Computed values

Calculations on YCd2PO6 (R-3) with GAM yield a directionally averaged hole effective mass (harmonic mean) of 3.727 m_0.
With rVV10, we obtain for I2Br (#5) (remark: without LO-TO splitting) a highest Γ-point phonon frequency of 157 cm^-1.
Calculations on CuAlSn2O6 (R3) (at 8 GPa) with rigid-ion Morse (force field) (remark: without LO-TO splitting) yield a highest Γ-point phonon frequency of 858 cm^-1.
Calculations on Rh3V2 (#71) with HSE06 yield a Debye temperature ΘD from the average sound velocity of 439.0 K.
With MS2, we obtain for Sr3SeTe2 (#164) a mean atomic volume of 35.1 Å^3/atom.
With B3LYP+SOC, we obtain for ZnCd6Se7 (#160) a calculated minimum direct band gap of 1.584 eV.
Calculations on IrMnMoGe (#44) with r²SCAN (remark: doubtful) yield a mean atomic volume of 14.0 Å^3/atom.
With r²SCAN, we obtain for Co4Rh (I4/m) (-1% biaxial strain in the (001) plane) a unit-cell parameter a of 5.651 Å, a cell parameter along the c axis of 3.621 Å, a calculated density of 9.727 g/cm³, a mean nearest-neighbour (NN) spacing of 2.484 Å, a shortest center-to-vertex distance in the Rh coordination polyhedron of 2.531 Å and a d_max from Rh to its first coordination shell of 2.556 Å.
With vdW-DF2, we obtain for BaS2 (barium disulfide) (#140) (+1.5% biaxial strain in the (001) plane, other dimensions held) a calculated energy band gap of 1.47 eV. Measurements on BaS2 (C2/c) find a band gap of 2.72 eV (nanostructure, diffuse reflectance).
Calculations on MgCaSrTe3 (#15) with CAM-B3LYP yield a K0 of 40 GPa.
With OFR2, we obtain for BiSc4Sb3Se4 (#107) a mean atomic volume of 23.9 Å^3/atom.
With HSE06, we obtain for Pt2Nb (#63) a mean atomic volume of 16.0 Å^3/atom. In the lab, Pt2Nb (Immm) shows a volume of 15.60 Å³/atom (diffraction).
Calculations on TiTa2Ru (Immm) with PBEsol yield a lowest q = 0 optical phonon frequency ν_opt (minus sign if imaginary) of 144.4 cm^-1, an e-ph coupling constant of 0.280 and an electron mean free path λ (300 K) of 10.73 nm.
Calculations on CuAu-I-type MnPt (+2.25% biaxial strain in the (110) plane, other dimensions held) with SCAN yield a calculated energy band gap of 0.00 eV. In experiments on unstrained MnPt (P4/mmm), the band gap is 0 eV (metallic, no gap).
Calculations on Zr5HfMg3N3 (#8) with PET-OMAD-S (machine-learned potential) yield a formation energy of -1.01 eV/atom.
Calculations on Cu2AgAu3 (#123) with r²SCAN yield a unit-cell parameter a of 2.846 Å, a cell parameter along the c axis of 11.46 Å, a calculated density of 14.78 g/cm³ and a mean nearest-neighbour (NN) spacing of 2.717 Å.
With TM, we obtain for In3NAsSb (#156) (remark: doubtful: it includes the strain energy of another functional's geometry) a formation energy of 0.19 eV/atom.
Calculations on NaSnCl3 (sodium tin trichloride) (#161) with r²SCAN yield a directionally averaged hole effective mass (harmonic mean) of 1.843 m_0 and a highest Γ-point phonon frequency of the simulation cell of 262.6 cm^-1.
Calculations on W2Ta2CN3 (#156) with PBEsol yield a formation energy of -0.74 eV/atom.
With PBEsol, we obtain for Nb2S5 (C2/c) (remark: without LO-TO splitting) a highest Γ-point phonon frequency of 440 cm^-1.
Calculations on YCuInAl4 (P4/mmm) with HSE06 yield a DOS near EF (about ±0.2 eV) of 0.268 states/eV per atom.
Calculations on PtRuW2 (#123) with TPSS (remark: doubtful: it includes the strain energy of another functional's geometry) yield a formation energy of -0.15 eV/atom.
Calculations on Sc4AlGaN2 (P-6m2) with PET-OMat-S (machine-learned potential) yield a K0 of 97 GPa.
Calculations on TlBa2IO6 (#146) (on the lattice of Sr2TlIO6) with evGW0@PBEsol yield a calculated minimum direct band gap of 3.898 eV.